Simulation summary

When Cu2NiCo (space group P4/mmm, #123) is calculated with r²SCAN, the calculated electronic band gap is 0.0 eV.

We ran r2SCAN+D3(BJ) on gamma-InSe (space group R3m) (-2% biaxial strain in the (0001) plane) and found that its lowest zone-centre optic mode frequency (negative when imaginary) is 40.52 cm-1, its average lattice thermal conductivity at 300 K is 8.819 W/(m·K), its lattice thermal conductivity perpendicular to the c axis at 300 K is 12.45 W/(m·K), its c-axis lattice thermal conductivity at 300 K is 1.547 W/(m·K) and its isotropic average of the lattice thermal conductivity tensor at 300 K in the absence of isotopic disorder is 9.011 W/(m·K). In experiments on unstrained InSe (R3m), the thermal conductivity is 8.5 W/(m K) (in the basal plane, 295 K, beam-offset time-domain thermoreflectance). In experiments on unstrained InSe (γ, R3m), the thermal conductivity is 1.74 W/(m K) (along c) and the thermal conductivity is 0.76 W/(m K) (along c).

We ran SCAN on Mo3Ge4Si2 (space group C222) (remark: doubtful: the gap is so narrow that the bands may be crossed or inverted) and found that its calculated lowest direct band-gap energy E_dir is 0.514 eV.

When BaCa3Te4 (space group Pm-3m, #221) is calculated with GGA-PBEsol, the hole eff. mass (directional harmonic avg.) is 0.309 mₑ, the Hill-averaged shear modulus GH is 22.25 GPa, the Hill-averaged Young's modulus is 55.79 GPa, the elastic stiffness c11 is 89.42 GPa and the elastic stiffness c12 is 11.87 GPa.

When BaPdLiIn (space group R3m) is calculated with HSE, the volume per atom is 28 Å^3/atom.

When SnV3C2Ge2 (space group Pmm2, #25) is calculated with GGA-PBEsol, the volume per atom is 17 Å^3/atom.

When Zr3C2 (space group R-3m, #166) (at the lattice parameters of Ta3C2) is calculated with TM, the electronic density of states near the Fermi level (within about 0.2 eV) is 0.386 states/eV per atom.

We ran r2SCAN+D3(BJ)-ATM on CsLiZnO2 (space group I-4m2, #119) and found that its frequency of the highest optical mode at Γ in the computed cell is 561.4 cm-1.

When BaPt2Ni (space group R-3m, #166) is calculated with r²SCAN, the enthalpy of formation is -0.5 eV atom⁻¹.

When ZrOSe (space group P4/nmm, #129) (at the lattice parameters of ZrOS) is calculated with SOGGA11-X, the calculated electronic band gap is 2.7 eV.

We ran GGA-PBEsol on ScZr4Tl (space group Cmmm, #65) and found that its lowest zone-centre optic mode frequency (negative when imaginary) is 80.96 cm-1.

When ScLa2Y (space group P4/mmm, #123) is calculated with GGA-PBEsol (remark: doubtful: the cell is unstable against strain in DFT), the elastic stiffness c11 is 82.75 GPa, the elastic stiffness c12 is 3.93 GPa, the elastic stiffness c13 is 27.91 GPa, the elastic stiffness c33 is 47.15 GPa and the elastic stiffness c44 is 37.45 GPa.